{"compound": "ordered CdS₀.₅Te₀.₅", "space_group": "R3m, No. 160", "method": "PET-OMat-S (machine-learned potential)", "volume [Å³ per atom]": 31.0}
{"compound": "C₄Ta₃W₃", "space_group": "P3m1, No. 156", "method": "MACE-MPA-0 (machine-learned potential)", "shear modulus (Hill average) [GPa]": 110.1, "Young's modulus (Hill average) [GPa]": 296.6, "elastic constant C11 [GPa]": 499.3, "elastic constant C12 [GPa]": 217.1, "elastic constant C13 [GPa]": 239.9, "elastic constant C33 [GPa]": 504.4}
{"compound": "ordered In₀.₅Ga₀.₅Te", "space_group": "I222, No. 23", "system": "-1.5% biaxial strain in the (001) plane", "method": "PET-MAD-S 1.6 (machine-learned potential)", "energy relative to the unstrained cell [meV/atom]": 2.101, "mean in-plane stress, positive in tension [GPa]": -0.736}
{"compound": "B₂FeMn", "space_group": "P2₁/m, No. 11", "system": "+1% biaxial strain in the (001) plane", "method": "PBEsol", "longest distance from B to its first shell of neighbours [Å]": 1.808, "strain normal to the (001) plane [%]": -1.062}
{"compound": "CuLiS₃Zr", "space_group": "Cmcm, No. 63", "system": "+2.25% biaxial strain in the (001) plane", "method": "WC", "calculated smallest direct gap [eV]": 0.588}
{"compound": "GeSi2N4", "space_group": "Cc", "system": "-1% biaxial strain in the (001) plane", "method": "PBEsol", "mean in-plane stress, positive in tension [GPa]": -5.256}
{"compound": "MgS₄SeZn₄", "space_group": "R3m, No. 160", "method": "MACE-MPA-0 (machine-learned potential)", "formation energy [eV per atom]": -0.90}
{"compound": "HfO₆Pb₂Ti", "space_group": "Amm2, No. 38", "method": "r2SCAN", "remark": "doubtful", "mean electron effective mass [electron masses]": 1.13}
{"compound": "Ge₂NiPd₅Si", "space_group": "Pm, No. 6", "system": "on the lattice of PtPd5Ge2Si", "method": "PBE", "density of states within about 0.2 eV of the Fermi level [states/eV per atom]": 0.257}
{"compound": "tin(IV) fluoride (SnF₄)", "space_group": "I4/mmm, No. 139", "system": "-0.8% biaxial strain in the (001) plane", "method": "r2SCAN+D3(BJ)", "remark": "doubtful", "shortest distance from F to its first shell of neighbours [Å]": 1.901}
{"compound": "silicon carbide (SiC)", "space_group": "P3m1, No. 156", "method": "GFN1-xTB (tight binding)", "volume [Å³ per atom]": 11.3, "measured": "SiC (R3m): volume = 10.33 Å³/atom (diffraction)"}
{"compound": "Cd₄ClIP₆", "space_group": "C2, No. 5", "method": "r2SCAN", "calculated band gap [eV]": 1.46}
{"compound": "As₃Ga₄In₃Sb₄", "space_group": "R3m, No. 160", "system": "+3% uniaxial strain along [0001], other dimensions held", "method": "PBE", "energy relative to the unstrained cell [meV/atom]": 7.443, "uniaxial stress, positive in tension [GPa]": 2.598}
{"compound": "AlN₃ScY", "space_group": "P3m1, No. 156", "system": "on the lattice of YScGaN3", "method": "GW (G₀W₀@LDA)", "calculated smallest direct gap [eV]": 2.568}
{"compound": "Ta3W2Ru5", "space_group": "P2/m", "system": "at 12 GPa", "method": "LDA (VWN)", "calculated band gap [eV]": 0.00}
{"compound": "Nb₂Ru₈TaTi", "space_group": "R3m, No. 160", "method": "PBEsol", "volume [Å³ per atom]": 15.1}
{"compound": "In2TeS", "space_group": "Fmmm", "system": "-0.8% biaxial strain in the (001) plane", "method": "PET-MAD-S 1.6 (machine-learned potential)", "energy relative to the unstrained cell [meV/atom]": 0.655, "mean in-plane stress, positive in tension [GPa]": -0.424}
{"compound": "quartz (silica)", "space_group": "P3₂21, No. 154", "system": "+1.6% biaxial strain in the (0001) plane", "method": "non-SCC DFTB (tight binding)", "volume [Å³ per atom]": 12.7, "measured": "unstrained SiO2 (P3221): volume = 12.57 Å³/atom (diffraction)"}
{"compound": "ZrWN2", "space_group": "Pmm2", "method": "LDA", "formation energy [eV per atom]": -1.35}
{"compound": "face-centered cubic nickel", "method": "PET-OMat-S (machine-learned potential)", "longitudinal speed of sound in a polycrystal [km/s]": 6.042, "transverse speed of sound in a polycrystal [km/s]": 3.205, "elastic Debye temperature [K]": 482.9, "measured": "longitudinal speed of sound = 5480 m/s, or 5.48 km/s (polycrystal, unmagnetized), transverse speed of sound = 3 km/s (polycrystal, 295 K), Debye temperature = 375 K (fcc, mean value)"}
{"compound": "ordered Hf₀.₅Zr₀.₅N", "space_group": "P-6m2, No. 187", "system": "-3% biaxial strain in the (0001) plane", "method": "PBEsol", "volume [Å³ per atom]": 11.1}
{"compound": "Al₄Ni₁₅Ti", "space_group": "P4/mmm, No. 123", "method": "PBE", "calculated gap between filled and empty bands at the mesh's k-points, which can be wider than the band gap (0 if under 0.1 eV) [eV]": 0.00}
{"compound": "CoNiRu", "space_group": "Imm2, No. 44", "method": "PET-OMat-S (machine-learned potential)", "formation energy [eV per atom]": 0.12}
{"compound": "AlAuO₂", "space_group": "P4/mmm, No. 123", "method": "PBE+D3(BJ)", "density of states within about 0.2 eV of the Fermi level [states/eV per atom]": 0.306, "mean Fermi velocity [10⁵ m/s]": 2.171}